First-principles data

crystal	symmetry	system	functional	remark	result	lab value
Rb5AsS4Br2	Amm2	-	DD-RSH-CAM with spin-orbit coupling	-	calculated band gap 5.3 eV	-
SrPd4Si2	Cmmm	spin-orbit: if heavy	DFT (r2SCAN)	-	minimum eigenvalue of the electron-phonon resistivity tensor ρe-ph at 300 K 24.48 μΩ cm; ratio of the largest to the smallest principal resistivity 1.36; electrical resistivity due to phonon scattering at 77 K in the Ziman approximation, using r2SCAN with any correction for spin-orbit interaction 4.94 μΩ cm; d ln ρe-ph/dT at T = 300 K (r2SCAN, SOC-corrected where applicable) 0.360 % per K; τ_Drude (300 K, r2SCAN, SOC-corrected where applicable) 8.7 fs; unscreened free-carrier plasma energy (r2SCAN meta-GGA, any SOC correction included) 4.53 eV	-
La4ZrN4	R-3m	start: PBEsol	G₀W₀@PBEsol	-	PBEsol+G0W0 quasiparticle lifetime of electrons 2 eV above the Fermi level 5.1 fs; electron inelastic mean free path at 2 eV (G0W0 on top of PBEsol) 0.6 nm; quasihole lifetime at 2 eV from one-shot GW on top of PBEsol 16.4 fs; PBEsol+G₀W₀ inelastic mean free path (IMFP) of 2 eV holes 1.73 nm; electron inelastic mean free path at 5 eV (G0W0 on top of PBEsol) 0.3 nm	-
Cs₂NiCl₅	P4/mmm, no. 123	-	r2SCANh	-	volume per atom 33 Å³/atom	-
actinium sesquioxide	P3̄m1, no. 164	-	DFT (r2SCAN)	-	ΔHf -3.6 eV per atom	-
Fe5(PO4)4	P-1	temperature: 300	r2SCAN+U	-	4-phonon to total scattering rate ratio τ_4ph⁻¹/τ_tot⁻¹ for heat-carrying modes (phonon BTE, r2SCAN+U, 300 K) 9.9 %; Λ50 (r2SCAN+U phonon BTE, 300 K) 23.6 nm	-
Zn₃Al₄Cr₂O₁₂	C2/m, no. 12	-	r2SCAN+U	-	max. atomic moment 2.45 μB; spontaneous magnetization 0.00 T; energy gain of the FM state over the most stable alternative spin configuration -8 meV per magnetic atom	-
Lu2Ru2O7	Fd-3m	-	DFT (r2SCAN)	the magnetic order is undecided	magnetization M 0.0 μ_B/atom	-
BaMg₅P₄	P3̄m1, no. 164	-	TASK	-	calculated energy difference ΔEg between the smallest direct and fundamental band gaps in TASK 0.71 eV	-
Heusler YMgZn₂	-	(331) surface plane	DFT (r2SCAN)	-	surface energy σ 1.3 J/m^2	-
Hf₂AsTe₂	R3̄m, no. 166	-	r2SCAN+rVV10, with independent particles	-	extinction coefficient k of the film at 193 nm 1.97; n_film(193 nm) 1.94; film thickness required to reach an optical density of 3 at 193 nm 54 nm	-
Ag₂CdSnSe₂S₂	C2, no. 5	(101̄) surface plane	DFT (r2SCAN)	-	surface energy σ 0.4 J/m^2	-
wurtzite aluminium nitride	-	-	first-order quasi-harmonic phonons in HSE06 (with r2SCAN's k-mesh correction)	-	V(300 K) from first-order QHA with HSE06 10.46 Å³/atom; fraction of the positive contribution to thermal expansion canceled by modes with negative Grüneisen parameters at 300 K (HSE06) 3 %	volume = 10.43 Å³/atom (diffraction)
Bi₂Te₂Se	R3̄m, no. 166	-	HSE06+D3	-	volume per atom 31 Å³/atom	-
Ce₆NbO₁₂	R3̄, no. 148	-	DFT (r2SCAN)	-	volume per atom 15 Å³/atom	-
Nb₅Ge	Cmmm, no. 65	-	DFT (r2SCAN)	-	ΔHf -0.2 eV per atom	-